Simulation summary

| Compound | Symmetry | System | experiment | Theory | Remark | Result |
|---|---|---|---|---|---|---|
| La2CoSiGe | Cm, #8 | uniaxially strained by -0.8% along [100] | - | DFT (r2SCAN) | - | first-shell Ge bond distance (max.) 2.582 Å |
| β-brass (CuZn) | Pm-3m, #221 | under biaxial strain of -1.5% in the (111) plane | - | DFT (LDA) | - | lowest optical phonon frequency at Γ (imaginary shown as negative) 231.9 1/cm |
| CsCdP3O6 | R3, #146 | - | - | DFT (r2SCAN) | - | directional harmonic mean hole mass ⟨1/mh*⟩⁻¹ 1.110 m_e |
| ScPS2Se2 | P1, #1 | - | - | GW (G₀W₀@r2SCAN) | - | calculated Eg (direct) 2.195 eV |
| SrCaFeN2 | C2/m, #12 | uniaxially strained by -0.75% along [100] | - | DFT (r2SCAN) | - | calculated band gap 1.12 eV |
| wurtzite GaP | - | strained +4.5% in shear between [1-100] and [0001] | GaP (P63mc): band gap = 2.19 eV (nanostructure, film, 10 K, photoluminescence excitation) | DFT (LDA) | - | calculated Eg (direct) 1.199 eV |
| Hf3B4 | Immm | at 5 GPa | - | hybrid DFT (HSE06) | - | calculated band gap 0.00 eV |
| TiMoCo6 | I4/mmm, #139 | - | - | DFT (PBEsol) | - | volume per atom 11.0 Å^3/atom |
| tetragonal CaTiO3 | I4/mcm | -1.5% uniaxial strain along [001] | - | mTASK | doubtful | conduction-band effective mass 0.80 m_e |
| C14H4Se12 | P-1, #2 | fixed C14H4S12 cell | - | HSE06+D3(BJ) | - | calculated band gap 1.21 eV |
| L10 VIr | P4/mmm | - | - | MACE-MPA-0 (machine-learned potential) | - | G_VRH 116.9 GPa; E_Hill 305.2 GPa; elastic modulus C11 475.6 GPa; elastic modulus C12 110.9 GPa; elastic modulus C13 193.1 GPa; elastic modulus C33 412.9 GPa |
| TiMoNiRu5 | Pmm2, #25 | - | - | r2SCAN-L | - | density of electronic states g(E) within roughly 0.2 eV on either side of the Fermi level 0.899 states/eV per atom |